formula & symmetry & system & expt. & functional & remark & result \\
\hline
Zn6VO4(PO4)3 & P1 & - & - & DFT-HSE06 & - & theoretical E_gap 5.18 eV \\
VAl₂₄Y₇O₄₈ & P1 & - & - & DFT-r2SCAN & the magnetic order is undecided & max. atomic moment 1.57 Bohr magnetons; saturation magnetization 0.03 T; energy by which FM order is favored over the best competing order 0.0 meV per magnetic atom \\
MoSc₃O₆ & R-3 & - & - & r²SCAN+U & - & K_0 185 GPa \\
GaPtHo & Pnma & - & - & DFT-r2SCAN & 4f moments left out & magnetic moment per atom 0.00 μB per atom \\
ZrPbTl₂S₄ & C2/c & (310) surface plane & - & DFT-r2SCAN & - & surface energy 0.26 J/m^2 \\
Zr₂ScN₃ & P-3m1 & - & - & DFT-r2SCAN & - & γ (most stable face and termination) 1.55 J/m^2; WF of the most easily formed facet in its most stable termination 2.02 eV \\
BiLa₄Te₃ & I4/mmm & interstitial H (Hᵢ) & - & r²SCAN+rVV10 & - & binding energy E_b of one inserted H atom 0.01 eV; change in cell volume induced by one extra hydrogen atom 1.2 Å³; net spin moment change of the simulation cell after inserting one hydrogen atom 0.00 Bohr magnetons \\
VNbO₄ & P2₁/c & - & - & r²SCAN+U & - & formation energy -2.81 eV/atom \\
Ni₄Zr₂HfSb₄ & I-42m & (101) surface plane & - & BEEF-vdW, on RPBE's structures & - & BEEF-vdW carbon adsorption energy E_ads 1.91 eV; adsorption energy ΔE_ads of CH₃ calculated with the BEEF-vdW functional -0.14 eV; ΔE_C* − ΔE_CH₃* (BEEF-vdW) 2.05 eV \\
TiZr₇Ba₈O₂₄ & P4mm & - & - & r²SCAN0 & - & formation energy -3.63 eV/atom \\
rutile TiO₂ & P4₂/mnm & - & - & the study of doping limits (r²SCAN, against HSE06's band edges) & - & n-type dopability limit below the conduction-band minimum (CBM) -0.35 eV; p-type Fermi level limit above E_v 1.24 eV \\
Cu₈AuB₇C₃₂N₃₂ & P-42m & - & - & DFT-r2SCAN & - & elastic shear modulus 7 GPa; elastic modulus 21 GPa \\
brownmillerite-type GaMnCa₂O₅ & Ima2 & - & - & DFT-r2SCAN & - & formation energy -2.66 eV/atom \\
Ga₂SrTe₂Se₂ & Fddd & - & - & DFT-HSE06 & - & theoretical smallest direct band-gap energy E_g,dir 2.04 eV; theoretical band gap with SOC 1.89 eV; mass density 5.00 g/cm3; E_compound − E_competing phases 15 meV per atom \\
Fe₃Ta₂Ge & P6₃/mmc & - & - & DFT-r2SCAN & - & elastic shear modulus 105 GPa; elastic modulus 266 GPa \\
Ti2GeSi & P21/m & compare: elements & - & DFT-PBEsol & - & volume calculated with the PBEsol functional 15.05 Å³/atom; E_form at the PBEsol level -0.762 eV/atom \\
Ga₂ZnGeN₄ & I-42m & - & - & the study of doping limits (r²SCAN, against HSE06's band edges) & - & n-type dopability limit below the conduction-band minimum (CBM) 0.28 eV; p-type Fermi level limit above E_v 1.76 eV; higher of the two doping limits, each measured into the gap from its band edge 1.76 eV \\
LuMoO4 & C2/c & - & - & DFT-HSE06 & - & magnetic moment per atom 0.00 μB per atom \\
CaNd5In3 & P-62m & (10-10) surface & - & DFT-r2SCAN & - & surface energy 0.89 J/m^2 \\
gamma-ZrH & P4₂/mmc & - & - & DFT-r2SCAN & - & mass density 5.84 g/cm3; E_compound − E_competing phases -11 meV per atom; E_coh per atom 4.49 eV/atom; density of states at the Fermi level 0.43 per eV per atom \\
Bi₄La₂O₉ & C2 & - & - & r²SCAN+rVV10 & - & formation energy -2.14 eV/atom \\
V₂GeC & P6₃/mmc & - & bulk modulus = 165 GPa (MAX phase) & DFT-r2SCAN & - & K_0 196 GPa \\
NiGeSb & P2₁/c & (100) surface plane, NSP calculation & - & DFT-r2SCAN & - & surface energy 0.81 J/m^2 \\
BaGe₂P₂ & P4₂mc & - & volume = 24.66 Å³/atom (diffraction) & r²SCAN+rVV10 & - & volume per atom 24.7 Å³/atom \\